With rev-vdW-DF2, we obtain for Bi2Se2ICl (P3m1) (2 + 2 superlattice) a volume of 32.1 Å³/atom.
With PET-OMat-S (machine-learned potential), we obtain for Cu2SiGeAs2Te2 (R3m) (2 + 2 superlattice) a volume of 24.8 Å³/atom.
With PBEsol, we obtain for TaCoNiAl (R3̄m, No. 166) ((2+2) SL) a volume of 12.8 Å³/atom.
With HSE06, we obtain for Ni₅CuSb₂ (R3̄m, No. 166) a volume of 12.7 Å³/atom.
Calculations on LiCoIrSi (F4̄3m, No. 216) ((1+1) SL) with LDA yield a volume of 10.8 Å³/atom.
Calculations on SrRhNiBiSb (P4/nmm, No. 129) ((1+1) SL) with SevenNet-l3i5 (machine-learned potential) yield a volume of 22.8 Å³/atom.
With SevenNet-0+D3(BJ) (machine-learned potential), we obtain for Zn₂HfSnO₆ (R3, No. 146) ((1+1) SL) a volume of 11.6 Å³/atom.
Calculations on TaTiIr₂Rh₂Zn₂ (P4̄m2, No. 115) ((1+1) SL) with r2SCAN yield a volume of 14.4 Å³/atom.
With MACE-MPA-0 (machine-learned potential), we obtain for YPtPdIn (P6₃mc, No. 186) a volume of 20.8 Å³/atom.
With EAM (force field), we obtain for AlAg (P6̄m2, No. 187) ((1+1) SL) (remark: doubtful: it relaxed to a cell whose proportions differ from the given one's by over 8%) a volume of 16.9 Å³/atom. In experiments on AlAg (R-3m), the volume is 17.18 Å³/atom (diffraction).
With PBEsol, we obtain for Fe₂CuCo₂NiCdGa (Pmm2, No. 25) ((3+3) SL) a volume of 12.1 Å³/atom.
Calculations on PrFeSi₂ (Cmcm, No. 63) with PBEsol yield a volume of 16.4 Å³/atom. Measurements on it find a volume of 17.55 Å³/atom (diffraction).